* SnGeSi (P3m1), under uniaxial strain of -2.4% in the [0001] direction: r²SCAN volume 25 Å³ per atom
* La2MnSnO6 (Fm-3m), pressurized to 10 GPa: GGA-PBE volume 13 Å³ per atom
* BaCd4La (F-43m), -0.75% uniaxial strain along [001]: GGA-PBEsol volume 27 Å³ per atom
* Ag3SiP7 (P21/m): PET-OMat-S (machine-learned potential) volume 19 Å³ per atom
* ordered Mg0.5Zn0.5O (R3m), biaxially strained by -0.75% in the (10-10) plane: GGA-PBEsol volume 12 Å³ per atom
* SnGeSb4Se8 (P1): GGA-PBE volume 30 Å³ per atom
* ordered InP0.5As0.5 (P-4m2): GFN1-xTB (tight binding) volume 27 Å³ per atom
* ordered W3Ga0.5Al0.5 (Pm-3), under uniaxial strain of +2.4% in the [110] direction: GGA-PBEsol volume 15 Å³ per atom
* rhombohedral perovskite LaNiO3: r²SCAN (remark: doubtful) volume 11 Å³ per atom; vs experiment: volume = 11.25 Å³/atom (diffraction)
* Li2Y (Fd-3m): PET-OMat-S (machine-learned potential) volume 24 Å³ per atom
* Cs2YAsSe (P-6m2): GGA-PBE volume 48 Å³ per atom
* MoCo3GeSi3 (R3), at 2 GPa: LDA volume 12 Å³ per atom
* SC16 CuBr: GGA-PBEsol volume 19 Å³ per atom; vs experiment: CuBr (F-43m): volume = 23.03 Å³/atom (diffraction)
* filled skutterudite CeRu4P12: MACE-MPA-0 (machine-learned potential) volume 15 Å³ per atom
* Zn2Cl3Br (P3m1): PBE+D3(BJ) volume 22 Å³ per atom
* Sr2TiN2Br2 (I4/mmm), -1.6% uniaxial strain along [001]: GGA-PBEsol volume 19 Å³ per atom